Calculated properties

Compound & Symmetry & Case & Method & Cell volume per atom [Å^3/atom] & expt. \\
\hline
Ti2Ir & I4/mcm & - & PET-MAD-S 1.6 (machine-learned potential) & 16.7 & - \\
Mg2GeTe4 & I-42m, No. 121 & - & MACE-MPA-0 (machine-learned potential) & 35.9 & - \\
Sc2FeRuIn2 & Amm2, No. 38 & uniaxial [100] strain of +3.6% & optB86b-vdW & 17.8 & - \\
NaInSe2 & P-3m1, No. 164 & (0001) in-plane biaxial strain of -3% & r²SCAN+rVV10 & 22.7 & unstrained NaInSe2 (R-3m): volume = 23.79 Å³/atom (diffraction) \\
Na2SrSnBr6 & R3 & - & PBEsol & 32.5 & - \\
GaAlPSb & Pmm2, No. 25 & - & r2SCAN & 24.5 & - \\
La2Y2PSbBi2 & P2/m, No. 10 & (100) in-plane biaxial strain of +2.4% & PBEsol & 30.8 & - \\
BaPdF6 & Fm-3m, No. 225 & - & HSE12s & 22.0 & - \\
CsRbOsO2F4 & Cm, No. 8 & (001) in-plane biaxial strain of +3% & PBEsol & 18.3 & - \\
Sr2ZnSe2F2 & P-4m2 & - & SevenNet-l3i5 (machine-learned potential) & 21.4 & - \\
TiWRuC & P-6m2 & - & SCAN & 12.5 & - \\
MgSnO3 & Pnma & - & HSE06 & 10.9 & - \\
Ta3W4Nb & Pmm2, No. 25 & - & PET-OMAD-S (machine-learned potential) & 16.9 & - \\
Hf3Rh2Cu & P4/mmm, No. 123 & - & optB86b-vdW & 16.9 & - \\
Ge3Sn6C & R3m, No. 160 & external pressure of 6 GPa & PBEsol & 24.8 & - \\
TiNbAl2 & P4/mmm, No. 123 & - & LDA & 15.6 & - \\